Calculated properties

Ag₂Cu₂Al₃ (space group No. 107) (-0.5% biaxial strain in the (001) plane) was studied in PBEsol, where its theoretical electronic band gap equals 0.00 eV.
Within r²SCAN, W₃Mo₅N₈ (space group No. 164) (-2% uniaxial strain along [1-100]) is found to have a theoretical electronic band gap of 0.00 eV.
Within RPBE, ScTaSbP (space group No. 187) (P-6m2 order with 30% unlike pairs) is found to have a theoretical electronic band gap of 0.00 eV.
3R-WS2 (space group R3m) (-2.25% biaxial strain in the (0001) plane) was studied in HSE06@PBE, where its theoretical electronic band gap equals 1.41 eV. Experimentally, unstrained WS2 (3R, R3m) has an optical gap of 2.07 eV.
Within HSE06@PBE, vacancy-ordered double perovskite cesium hexachlorostannate is found to have a theoretical electronic band gap of 3.97 eV. As measured, it has an optical gap of 4.4 eV (cubic vacancy-ordered perovskite, powder, optical absorption).
Within HSE06@PBE, LiBGeO₄ (space group No. 82) (+2.4% biaxial strain in the (001) plane) is found to have a theoretical electronic band gap of 6.57 eV.
SnSb₂Te₄ (space group No. 119) (-2% uniaxial strain along [001]) was studied in r2SCAN+D3(BJ), where its theoretical electronic band gap equals 0.00 eV.
ScInN2 (space group R-3m) (+2% biaxial strain in the (0001) plane) was studied in HSE06, where its theoretical electronic band gap equals 2.28 eV.
SnSi₃O₈ (space group No. 12) (+1% biaxial strain in the (010) plane) was studied in PBEsol, where its theoretical electronic band gap equals 3.21 eV.
Within HSE06, lanthanum yttrium oxide (space group No. 156) is found to have a theoretical electronic band gap of 5.58 eV.
ScGaBiAlO₆ (space group No. 146) was studied in r2SCAN0, where its theoretical electronic band gap equals 5.27 eV.
Nb4AsP3 (space group C2) (+2.4% uniaxial strain along [010]) was studied in PBEsol, where its theoretical electronic band gap equals 0.00 eV.